Simulation summary

At the DFT-HSE06 level, GeVTe<sub>3</sub> (R-3) shows a highest spin magnetic moment among all atomic sites of 2.122 μ_B. At the DFT-HSE06 level, Cd<sub>2</sub>MnICl<sub>5</sub> (Cm) shows a highest spin magnetic moment among all atomic sites of 4.570 μ_B. According to HISS, Na2RuCl6 (R-3) has a highest spin magnetic moment among all atomic sites of 1.694 μ_B. At the DFT-HSE06 level, RbCrF6 (R-3) (-3.6% biaxial strain in the (0001) plane) shows a highest spin magnetic moment among all atomic sites of 0.899 μ_B, a ΔE vs. the undeformed cell of 4.287 meV/atom and a ⟨σ<sub>∥</sub>⟩ (tension positive) of -1.147 GPa. According to DFT (LDA), PbRuTeO6 (P312) has a highest spin magnetic moment among all atomic sites of 1.047 μ_B. According to r2SCAN+rVV10, RuNO<sub>2</sub>F<sub>6</sub> (Cmmm) (pressure: 6 GPa) has a highest spin magnetic moment among all atomic sites of 1.796 μ_B. At the PBEsol+SOC level, NaFeO<sub>3</sub> (R-3) shows a highest spin magnetic moment among all atomic sites of 2.097 μ_B and a maximum on-site orbital magnetic moment (absolute value) of 0.001 μ_B. According to AM05, CaVZnF6 (P312) (+3.6% biaxial strain in the (0001) plane) has a highest spin magnetic moment among all atomic sites of 2.697 μ_B, a ΔE vs. the undeformed cell of 9.653 meV/atom and a ⟨σ<sub>∥</sub>⟩ (tension positive) of 3.209 GPa. According to PBEsol+U, AgMn<sub>2</sub>InTe<sub>4</sub> (I-42m) (+1.5% isotropic strain within the (001) plane) has a highest spin magnetic moment among all atomic sites of 4.554 μ_B. According to DFT (LDA), FeIr<sub>7</sub> (Fm-3m) (pressure: 10 GPa) (remark: not the ground state) has a highest spin magnetic moment among all atomic sites of 0.000 μ_B and a spin polarization ratio near the Fermi energy of 22.27 %. According to M08-SO, MgMnC<sub>2</sub>O<sub>6</sub> (R-3) has a highest spin magnetic moment among all atomic sites of 4.598 μ_B. At the HLE16 level, LiMnO<sub>2</sub> (P2/c) shows a highest spin magnetic moment among all atomic sites of 3.929 μ_B. In the lab, LiMnO2 (Pmmn) shows an ordered moment of 3.69 μB (for Mn, 11 K, neutron powder diffraction). According to TPSSh, CuZn<sub>2</sub>As<sub>2</sub>O<sub>8</sub> (P-1) has a highest spin magnetic moment among all atomic sites of 0.690 μ_B. At the TASK level, Cu<sub>2</sub>NiI<sub>4</sub> (I-42m) shows a highest spin magnetic moment among all atomic sites of 1.167 μ_B. According to DFT-r2SCAN, CsErS2 (R-3m) (-2.4% biaxial strain in the (0001) plane) has a highest spin magnetic moment among all atomic sites of 2.802 μ_B. At the r2SCANh level, Cs<sub>2</sub>CaMnBr<sub>6</sub> (P-3m1) shows a highest spin magnetic moment among all atomic sites of 4.555 μ_B. According to LDA+U, Ba<sub>2</sub>ErPO<sub>6</sub> (Fm-3m) has a highest spin magnetic moment among all atomic sites of 2.934 μ_B. At the DFT (LDA) level, AgCr2BiF8 (I422) shows a highest spin magnetic moment among all atomic sites of 3.403 μ_B. At the DFT (LDA) level, InFeB<sub>2</sub>O<sub>6</sub> (R-3) (remark: not the ground state) shows a highest spin magnetic moment among all atomic sites of 3.977 μ_B. At the r2SCAN+SOC level, Gd2Si2O7 (C2/m) shows a highest spin magnetic moment among all atomic sites of 6.732 μ_B and a maximum on-site orbital magnetic moment (absolute value) of 0.004 μ_B. At the DFT-PBEsol level, NiPtBr<sub>6</sub> (R-3) (remark: not the ground state) shows a highest spin magnetic moment among all atomic sites of 1.172 μ_B. At the PBEsol+SOC level, Zr<sub>2</sub>CrFe<sub>3</sub> (R-3m) (remark: not the ground state; doubtful: the result may owe much to the strain of another method's geometry) shows a highest spin magnetic moment among all atomic sites of 1.671 μ_B. At the DFT-HSE06 level, CoGa<sub>2</sub>Se<sub>4</sub> (I-42m) shows a highest spin magnetic moment among all atomic sites of 2.587 μ_B. According to B3PW91, Ca2LaRuO6 (P-1) (remark: not the ground state) has a highest spin magnetic moment among all atomic sites of 2.176 μ_B. According to DFT-HSE06, Ba<sub>2</sub>CrNbSO<sub>5</sub> (I4mm) (remark: not the ground state) has a highest spin magnetic moment among all atomic sites of 2.676 μ_B. According to r2SCAN+rVV10, MoN<sub>2</sub>F<sub>4</sub> (P-1) has a highest spin magnetic moment among all atomic sites of 1.198 μ_B. According to DFT-HSE06, BaTiMnBi<sub>2</sub>O (Pmmm) (remark: doubtful: the cells may be in different spin or electronic states, so their differences needn't come from the stated change) has a highest spin magnetic moment among all atomic sites of 4.218 μ_B. According to DFT-HSE06, PRhF<sub>6</sub> (R-3) has a highest spin magnetic moment among all atomic sites of 1.761 μ_B. At the PBEsol+U level, Mn<sub>2</sub>VO<sub>4</sub> (C2/m) (remark: not the ground state) shows a highest spin magnetic moment among all atomic sites of 4.503 μ_B. At the rVV10 level, MnNiPdO<sub>6</sub> (P312) shows a highest spin magnetic moment among all atomic sites of 2.510 μ_B. At the DFT-PBEsol level, Sr<sub>2</sub>CoZnO<sub>2</sub>Se<sub>2</sub> (P3m1) (-1% [11-20] uniaxial strain) (remark: not the ground state; doubtful: the k-mesh, or the interpolation on it, may be too coarse) shows a highest spin magnetic moment among all atomic sites of 2.108 μ_B. At the DFT-HSE06 level, Mn2Ga2S5 (P-3m1) (remark: not the ground state) shows a highest spin magnetic moment among all atomic sites of 4.545 μ_B.